Calculated properties

[HSE06] Fe4TiSi3 (No. 123), phosphorus on the silicon site (site 1 of 3), 1 in 12: substitution energy E_sub = 1.9 eV
[MACE-MPA-0 (machine-learned potential)] copper diphosphide (No. 14): volume = 16 Å3/atom [experiment: volume = 16.14 Å³/atom (diffraction)]
[GAM] HfPdNiAl (10-10) surface (No. 186), 10.8 Å film: work function Φ = 3.9 eV
[r²SCAN] La5Rh2Ge (No. 69), arsenic on the germanium site, 1 in 4: unit-cell parameter a = 11.36 Å, unit-cell edge length b = 11.38 Å, c-axis length = 13.53 Å, average distance from the dopant site to its 10 nearest neighbors = 3.374 Å, atomic volume change ΔΩ/Ω0 = -0.085 %
[WC] FeCo4 (No. 87): net magnetic moment μ = 1.9 μB/atom [experiment: Fe0.2Co0.8 (alloy): saturation moment per atom = 1.95 μB]
[HSE03] UPdIn (No. 157): D(E) averaged from about 0.4 eV below to about 0.4 eV above EF = 0.550 states/eV per atom, spin polarization near EF = 16.46 %, largest local spin magnetic moment μ_spin = 2.068 μ_B [experiment: UPdIn (P-62m): ordered moment = 1.5 μB (for U)]
[PBEsol] Y2C3N6 (No. 12): unit-cell parameter a = 14.13 Å, unit-cell edge length b = 3.748 Å, c-axis length = 5.209 Å, angle β between the conventional lattice vectors a and c = 95.53 °
[r²SCAN] In4GaAs2Sb3 (1 0 0) surface (No. 44), 6.7 Å film: mean distance to the closest neighbouring atom = 2.671 Å, distance between the top and bottom atomic planes of the slab = 5.191 Å, min. internuclear distance = 2.451 Å